DFT results

| Crystal | Space group | System | Theory | Remark | Result | lab value |
|---|---|---|---|---|---|---|
| AgGaP$_2$Se$_6$ | P$\bar{3}$1c, trigonal | - | TASK | - | calculated widest band gap in the vicinity of the Fermi level 1.340 eV; calculated occupied-unoccupied gap 1.340 eV | AgGaP2Se6 (α, orthorhombic, Pbca): band gap 2.6 eV |
| 21R-carborundum | - | In$_\text{Si}$ (site 5 of 7), 3.57% In substitution | GGA-PBEsol | - | calculated widest band gap in the vicinity of the Fermi level 1.371 eV; calculated occupied-unoccupied gap 0.000 eV | undoped SiC (21R, R3m): band gap 2.86 eV (4.2 K, indirect, exciton gap (exciton binding energy not added)) |
| zinc metasilicate | Ibam, orthorhombic | Pt$_\text{Zn}$, 1 of 8 replaced | CAM-B3LYP+SOC | - | calculated widest band gap in the vicinity of the Fermi level 7.012 eV; calculated occupied-unoccupied gap 7.012 eV | - |
| Cu$_3$VS$_3$Se | R3m, rhombohedral | As$_\text{S}$, 1 of 12 replaced | HSE06 hybrid DFT | - | calculated widest band gap in the vicinity of the Fermi level 1.534 eV; calculated occupied-unoccupied gap 0.000 eV | - |
| Cs$_4$HF$_3$ | Pm$\bar{3}$m, cubic | - | DFT-LDA | - | calculated widest band gap in the vicinity of the Fermi level 2.434 eV; calculated occupied-unoccupied gap 2.434 eV | - |
| In2Al6P5As3 | P3m1 | neutral As-on-Al antisite (site 4 of 6), 64-atom cell | HSE06 hybrid DFT | - | calculated widest band gap in the vicinity of the Fermi level 0.505 eV; calculated occupied-unoccupied gap 0.505 eV | - |
| rock-salt magnesium selenide | Fm$\bar{3}$m, cubic | Bi$_\text{Mg}$, 1 of 16 replaced | HSE06 hybrid DFT | - | calculated widest band gap in the vicinity of the Fermi level 2.581 eV; calculated occupied-unoccupied gap 0.000 eV | undoped MgSe (zincblende, F-43m): band gap 4.0 eV |
| Ga$_5$Al$_3$Sb$_8$ | Cm, monoclinic | - | r2SCAN+D4 | - | calculated widest band gap in the vicinity of the Fermi level 0.681 eV; calculated occupied-unoccupied gap 0.681 eV | - |
| Mg$_3$CdZn$_2$O$_6$ | P$\bar{4}$m2, tetragonal | La$_\text{Mg}$ (site 2 of 2), 1 of 12 replaced | r2SCAN meta-GGA | - | calculated widest band gap in the vicinity of the Fermi level 1.390 eV; calculated occupied-unoccupied gap 0.000 eV | - |
| Ca$_2$SnS$_4$ | Pbam, orthorhombic | S$_\text{Sn}$ (q = 0), 28-atom simulation cell | r2SCAN+D3(BJ) | - | calculated widest band gap in the vicinity of the Fermi level 1.330 eV; calculated occupied-unoccupied gap 1.330 eV | undoped Ca2SnS4 (orthorhombic): band gap 2.32 eV |
| Bi$_2$Si$_2$O$_7$ | C2/m, monoclinic | Ge$_\text{Si}$, 1 of 6 replaced | SCAN | - | calculated widest band gap in the vicinity of the Fermi level 2.533 eV; calculated occupied-unoccupied gap 2.533 eV | - |
| InGa$_3$N$_4$ | Pmm2, orthorhombic | V$_\text{Ga}$ (q = 0) (site 1 of 2), 32-atom simulation cell | HSE06 hybrid DFT | doubtful | calculated widest band gap in the vicinity of the Fermi level 0.846 eV | In0.25Ga0.75N (alloy, wurtzite, P63mc): band gap 2.71 eV (film, spectroscopic ellipsometry) |
| TlSe-type KInS2 | I4/mcm | neutral K vacancy, 32-atom cell | HSE06 hybrid DFT | - | calculated widest band gap in the vicinity of the Fermi level 3.291 eV; calculated occupied-unoccupied gap 0.000 eV | - |
| Rb$_2$LaBiS$_4$ | P2/m, monoclinic | - | HSE06 hybrid DFT | - | calculated widest band gap in the vicinity of the Fermi level 2.634 eV; calculated occupied-unoccupied gap 2.634 eV | - |
| NiHgF$_6$ | R$\bar{3}$, rhombohedral | Ir$_\text{Ni}$, 1 of 4 replaced | HSE06 hybrid DFT | doubtful | calculated widest band gap in the vicinity of the Fermi level 0.952 eV | - |
| Rb2As2SSe3 | P1 | neutral S interstitial, 32-atom cell | GGA-PBEsol | - | calculated widest band gap in the vicinity of the Fermi level 1.494 eV; calculated occupied-unoccupied gap 1.494 eV | - |
| BaAl4S7 | Pmn21 | As substituting for S (site 3 of 4), 1 in 14 | DD-RSH-CAM | - | calculated widest band gap in the vicinity of the Fermi level 2.405 eV; calculated occupied-unoccupied gap 2.405 eV; net spin magnetisation per cell 1 μ_B; highest spin magnetic moment among all atomic sites 0.375 μ_B | - |
| In$_3$Al$_5$N$_8$ | Cm, monoclinic | - | HSE06 hybrid DFT | - | calculated widest band gap in the vicinity of the Fermi level 2.833 eV; calculated occupied-unoccupied gap 2.833 eV | - |
| InAl$_5$As$_6$ | C2, monoclinic | - | DFT-LDA | - | calculated widest band gap in the vicinity of the Fermi level 1.357 eV; calculated occupied-unoccupied gap 1.357 eV | - |
| MgBeSi2P4 | I-4 | Cd substituting for Mg, 1 in 4 | evGW@r2SCAN | - | calculated widest band gap in the vicinity of the Fermi level 2.071 eV; calculated occupied-unoccupied gap 2.071 eV | - |
| rhenium dioxytrifluoride | P2$_1$/c, monoclinic | Cl$_\text{O}$ (site 2 of 2), 1 of 16 replaced | PBEsol0 | doubtful | calculated widest band gap in the vicinity of the Fermi level 3.342 eV | - |
| In$_4$Ga$_3$P$_7$ | Cm, monoclinic | V$_\text{Ga}$ (q = 0) (site 2 of 3), 42-atom simulation cell | r2SCAN meta-GGA | - | calculated widest band gap in the vicinity of the Fermi level 0.776 eV; calculated occupied-unoccupied gap 0.000 eV | - |
| Ge$_2$As$_2$Te$_5$ | P$\bar{3}$m1, trigonal | Sb$_\text{Ge}$, 1 of 8 replaced | HSE06 hybrid DFT | - | calculated widest band gap in the vicinity of the Fermi level 0.466 eV; calculated occupied-unoccupied gap 0.000 eV | - |
| RbPS$_3$ | Immm, orthorhombic | As$_\text{P}$, 1 of 8 replaced | r2SCAN meta-GGA | - | calculated widest band gap in the vicinity of the Fermi level 1.827 eV; calculated occupied-unoccupied gap 1.827 eV | - |